Computed values

Li7SbO6 (R3); DFT (LDA); calculated electronic band gap: 3.67 eV
GeHf2O6 (C222), at a pressure of 1 GPa; DFT-PBEsol (remark: doubtful); m_h* (harmonic average over directions): 2.857 m_0
MnFePtNi (Pmmm); WC; magnetic moment: 1.76 Bohr magnetons per atom
SnSi5C6 (P3m1); PET-MAD-S 1.6 (machine-learned potential); average volume per atom: 11.3 A^3/atom
orthorhombic distrontium silicide, (010) in-plane biaxial strain of -1.5%; PET-MAD-S 1.6 (machine-learned potential); average volume per atom: 32.7 A^3/atom; vs lab value: unstrained Sr2Si (Pnma): volume 33.35 Å³/atom (diffraction)
Ga4Se3S (P3m1), (0001) in-plane biaxial strain of +1%; PBE+D3; m_e*: 0.12 m_0
Nb4CN2 (I4/mmm), -1.5% biaxial strain in the (001) plane; DFT (r2SCAN); lattice parameter a: 4.355 Å; c-axis length: 8.775 Å; density ρ: 8.215 g/cm3; average nearest-neighbour interatomic distance: 2.154 Å; shortest center-to-vertex distance in the N coordination polyhedron: 2.179 Å; longest N–neighbour distance in the first coordination sphere: 2.194 Å
lithium niobate-type zinc metagermanate, (10-10) in-plane biaxial strain of +2%; GW (G₀W₀@PBE); calculated electronic band gap: 2.54 eV
β-Ge3N4 (P63/m); optB88-vdW; calculated electronic band gap: 2.17 eV
In2GaAl3P6 (Cm); DFT-PBEsol; ΔH_f: -0.40 eV atom⁻¹
half-Heusler LuNiSb (F-43m), (111) in-plane biaxial strain of +3.6%; MACE-MPA-0 (machine-learned potential); average volume per atom: 21.3 A^3/atom; vs lab value: unstrained LuNiSb (F-43m): volume 20.04 Å³/atom (diffraction)
Li6MnCl8 (Fm-3m); MACE-MPA-0 (machine-learned potential) (remark: without LO-TO splitting); highest optical phonon frequency at Γ: 388 cm-1
RbLaHf2O6 (P4/mmm); MACE-MPA-0 (machine-learned potential); lowest ω_opt(Γ) (< 0 if imaginary): -75.51 cm-1
AgI (F-43m), -1.5% biaxial strain in the (001) plane; GFN1-xTB (tight binding); calculated lowest direct bandgap: 2.641 eV; vs lab value: unstrained AgI (zincblende, F-43m): band gap 2.8 eV
B1 zinc oxide, (001) in-plane biaxial strain of -1.6%; DFT-PBEsol (remark: without LO-TO splitting); highest optical phonon frequency at Γ: 291 cm-1; vs lab value: unstrained ZnO (P63mc): highest zone-centre phonon 551.7 cm⁻¹ (single crystal, 10 K, inelastic neutron scattering)
K2AgAlCl6 (Fm-3m), (001) in-plane biaxial strain of -0.8%; DFT (LDA) (remark: doubtful); m_h* (harmonic average over directions): 0.958 m_0
Ga2SeS (P3m1); PBE+D3(BJ); calculated lowest direct bandgap: 0.993 eV
Sr2TiNbO6 (P4/mmm); DFT (r2SCAN); total density of states (TDOS) at E_F: 0.210 states/eV per atom
WMo3C4 (P63/mmc); DFT-PBEsol; average volume per atom: 10.3 A^3/atom
Li2CuSb (F-43m), (001) in-plane biaxial strain of +2%; hybrid DFT (HSE06); calculated electronic band gap: 0.84 eV
Zr2NbN3 (Immm); DFT (r2SCAN) (remark: doubtful: it includes the strain energy of another functional's geometry); ΔH_f: -1.72 eV atom⁻¹
La2PN (P4/mmm); optB88-vdW; calculated electronic band gap: 0.00 eV
tetragonal strontium zirconate (I4/mcm); MACE-MPA-0+D3(BJ) (machine-learned potential); ΔH_f: -3.48 eV atom⁻¹; vs lab value: SrZrO3 (Pnma): formation enthalpy -1778.2 kJ/mol (298 K)
dicalcium nitride (R-3m); DFT-PBE; lattice parameter a: 3.604 Å; c-axis length: 19.25 Å; density ρ: 2.167 g/cm3; average nearest-neighbour interatomic distance: 2.429 Å; vs lab value: a = 3.62 Å